r²SCAN predicts that the Ti2SnC MAX phase (0001) surface in P63/mmc, hexagonal has a surface energy γ of 1.81 J/m².
r2SCAN+rVV10 gives the ZrRhCu2 (211) surface in Pmmn, orthorhombic a work function Φ of 4.23 eV.
harmonic phonons in HSE06 (as a correction to r2SCAN's) gives scheelite-type ScVO4 in I41/a (element: O) a 1D u_rms (O, 0 K, HSE06) of 0.0562 Å and a 1D u_rms (O, 298 K, HSE06) of 0.083 Å.
Boltzmann equation in r2SCAN gives BaSF in C2/m, monoclinic a relative coherence contribution to the lattice thermal conductivity at room temperature (BTE, r2SCAN) of 3.98 %, a κ_ph anisotropy (most conductive over least conductive direction) at room temperature in r2SCAN of 1.49, a lowest directional κ_L at room temperature (r2SCAN) of 2.13 W/m-K, a mean relative phonon linewidth at room temperature (r2SCAN) of 2.5 % and an isotropic average of the lattice thermal conductivity tensor at room temperature (Boltzmann transport, r2SCAN meta-GGA) of 2.81 W/m-K.
r²SCAN predicts that Hf4CN3 in R-3m has a plasma energy ħω_p (r2SCAN) of 7.42 eV, an electrical resistivity of a square nanowire 8 nm wide at room temperature (r2SCAN) of 24.9 uOhm cm, a Ziman resistivity ρ_e-ph at T = 77 K (r²SCAN) of 2.05 uOhm cm, a r2SCAN Drude scattering time τ at room temperature of 5.5 fs, a temperature coefficient of the phonon-limited resistivity at room temperature in r2SCAN of 0.419 % per K and a ratio of the largest to the smallest principal resistivity calculated with r2SCAN of 1.31.
r2SCAN+rVV10 gives the (001) surface of ZrNb2H6 in Immm a surface energy γ of 1.94 J/m².
r²SCAN predicts that LiNi2Si in Fm-3m, cubic has a formation enthalpy of -0.48 eV/atom.
r²SCAN predicts that LaCoGe3 in I4mm, tetragonal has a formation enthalpy of -0.56 eV/atom.
Boltzmann equation in r2SCAN+rVV10 gives V8O in C2/m (temperature: 300, grain: 20) a mean relative spectral width of the phonon modes at room temperature from Boltzmann transport theory at the r²SCAN level of 0.50 % and a relative coherence contribution to the lattice thermal conductivity at room temperature (BTE, r2SCAN) of 0.00 %.
isotropic Eliashberg theory in r2SCAN gives YSc4O in Cmcm, orthorhombic a r2SCAN-based isotropic Migdal–Eliashberg critical temperature corrected for spin-orbit interaction where applicable of 0.6 K.
r2SCAN+rVV10 gives La7Pb3O2 in Cmmm a G of 32 GPa and a modulus of elasticity of 83 GPa.
r²SCAN gives Nb2Ru3Cd in P4/mmm, tetragonal a formation enthalpy of -0.26 eV/atom.
r²SCAN gives Nd2Mn3Cu9As7 in P-6, hexagonal a formation enthalpy of -0.46 eV/atom.
an optimally tuned hybrid with spin-orbit coupling predicts that calcite-type InBO3 in R-3c has a computed band gap of 5.90 eV. As measured, it has a band gap of 5.4 eV (powder).
r2SCAN+rVV10 predicts that the SiSe2 (0001) surface in P-3m1, trigonal has a surface energy γ of 0.15 J/m².
linear response in r2SCAN predicts that Zr4C3O in Cmmm, orthorhombic has an electron-phonon coupling constant λ of 0.40.